DFT-r2SCAN run on Ni7Ti2O11 [C2/m] (remark: the magnetic order is undecided) finished: net magnetization = 0.10 μB per atom
DFT-r2SCAN run on PbCuFeS3 [Cc, No. 9] finished: calculated bandgap energy = 0.73 eV
r2SCAN+U run on NiMnCr2O6 [R3] finished: ΔEf = -2.01 eV per atom
r2SCAN+rVV10 run on KHSO4 [P21/m] finished: average volume per atom = 13.3 Å^3/atom; vs lab value: KHSO4 (Pbca): volume 13.96 Å³/atom (294 K, diffraction)